Simulation summary

When a neutral Ti vacancy defect (next to 2 Sn and 10 Ti) in Ti$_8$Sn (I4/mmm, no. 139) (27-site supercell) is calculated with GGA-PBEsol, the density of states within about 0.4 eV of the Fermi level is 1.294 states/eV per atom.

We ran SG4 on Ca$_6$SSe$_3$Te$_2$ (C2/m, no. 12) and found that its calculated band gap is 1.41 eV.

When Hf$_6$MnAsP (P$\bar{6}$, no. 174) is calculated with PBEsol+SOC, the density of states within about 0.4 eV of the Fermi level is 0.803 states/eV per atom, the largest spin moment on one atom is 0.740 μB and the largest orbital moment on one atom, in size is 0.023 μB.

We ran EAM (force field) on Ti$_2$Cu$_3$Al (Cmmm, no. 65) (remark: doubtful: it relaxed to a cell whose proportions differ from the given one's by over 8%; without LO-TO splitting) and found that its top optical phonon is 282 cm-1.

When MnCo$_4$Ga$_5$ (P4/mmm, no. 123) is calculated with r²SCAN (remark: doubtful), the lowest optical phonon at the zone centre (negative if imaginary) is 70.47 cm⁻¹.

We ran vdW-DF-cx on a 2D form of LuHCl (R$\bar{3}$m, no. 166) (layer count 1) and found that its work function is 3.20 eV.

We ran HSE on BaN$_6$ (P2$_1$/m, no. 11) and found that its lattice constant a is 5.477 Å, its lattice constant b is 4.402 Å, its lattice constant c is 9.704 Å, its density is 3.182 g/cm³, its mean distance to the nearest neighbour is 1.411 Å and its β of the conventional cell is 99.11 °. As measured, BaN6 (P21/m) has a = 5.448, b = 4.399, c = 9.613 Å (single crystal, single-crystal X-ray diffraction, on the paper's own axes) and a density of 3.22 g/cm³.

When MnCo3Al4 (P4/mmm) is calculated with PBEsol+SOC, the net moment is 0.22 μB/atom.

When Cl substituting for B in PdNi$_2$B (Cmcm, no. 63) (1 in every 6 substituted) is calculated with r²SCAN, the lattice constant a is 3.078 Å, the lattice constant b is 8.398 Å, the lattice constant c is 6.631 Å, the mean distance from the doped site to its 9 nearest neighbours is 2.371 Å and the change in volume per atom is 4.420 %.

We ran vdW-DF2 on ordered Mn$_8$Si$_{0.5}$Ge$_{0.5}$ (C2/m, no. 12) and found that its energy of formation is 0.03 eV/atom.

We ran PET-OMat-S (machine-learned potential) on Al$_3$P$_2$Sb (Imm2, no. 44) and found that its energy of formation is -0.43 eV/atom.

We ran GGA-PBEsol on RuIrO$_4$ (I4$_1$md, no. 109) and found that its density of states within about 0.4 eV of the Fermi level is 0.483 states/eV per atom, its shear modulus (Hill average) is 103.8 GPa, its Young's modulus (Hill average) is 278.5 GPa, its elastic constant C11 is 534.9 GPa, its elastic constant C12 is 70.21 GPa and its elastic constant C13 is 212.6 GPa.

When Ti substituting for Mo in VMo2CrN4 (P-6m2) (1 in 8) is calculated with r²SCAN, the lattice constant a is 2.768 Å, the lattice constant c is 10.92 Å, the mean distance from the doped site to its 6 nearest neighbours is 2.157 Å and the change in volume per atom is -0.264 %.

When Re substituting for W (6-fold site) in W5Si3 (C2/c) (1 in 20) is calculated with r2SCAN+SOC, the density of states within about 0.4 eV of the Fermi level is 0.572 states/eV per atom.

When Al substituting for Ni in Ni$_2$Si$_3$ (P6$_3$/mmc, no. 194) (1 in every 12 substituted) is calculated with r2SCAN+rVV10, the substitution energy is 1.86 eV.

When ordered In$_{0.5}$Al$_{0.5}$Sb$_{0.5}$As$_{0.5}$ (P3m1, no. 156) is calculated with r²SCAN, the lattice constant a is 4.334 Å and the lattice constant c is 7.111 Å.

When a neutral P vacancy defect (next to 1 Al and 3 Ga) in ordered Ga$_{2.5}$Al$_{0.5}$N$_2$P (P3, no. 143) (vs. pure elements, 36 atoms/cell) is calculated with rMS-RPBEl (remark: doubtful: it includes the strain energy of another functional's geometry), the defect formation energy is 2.23 eV.

When Sn substituting for Al (site 2 of 2) in LiAgAl$_2$Se$_4$ (I$\bar{4}$, no. 82) (1 in every 8 substituted) is calculated with BEEF-vdW (remark: doubtful: the moment doesn't fit the electron count, so bands are partly filled on this k-mesh), the net spin moment of the cell is 0.777 μB and the largest spin moment on one atom is 0.126 μB.

When RaZnPF (P4/nmm, no. 129) is calculated with PET-MAD-S 1.6 (machine-learned potential), the bulk modulus is 51 GPa.

We ran HSE on ordered Mg$_{0.4}$Cd$_{0.6}$S$_{0.8}$Te$_{0.2}$ (I$\bar{4}$m2, no. 119) and found that its calculated widest gap near the Fermi level is 1.714 eV and its calculated gap between filled and empty levels is 1.714 eV.

When In substituting for Sn in Zr$_6$IrSn$_2$ (P$\bar{6}$2m, no. 189) (1 in every 6 substituted) is calculated with GGA-PBEsol, the density of states within about 0.4 eV of the Fermi level is 1.008 states/eV per atom.

We ran r²SCAN on a neutral Rh-on-Ag antisite in Rh$_2$AgSe$_4$ (I4$_1$/amd, no. 141) (vs. pure elements, 28 atoms/cell) and found that its defect formation energy is -0.04 eV.

When Pb substituting for Sn in CrSnO2 (P63/mmc) (1 in 8) is calculated with rev-vdW-DF2 (remark: doubtful: it includes the strain energy of another functional's geometry), the substitution energy is 0.44 eV.

We ran GGA-PBEsol on Mn$_2$VS$_4$(001) surface (C2/m, no. 12) (d$_{slab}$ = 5.2 Å) and found that its surface energy is 1.15 J/m2.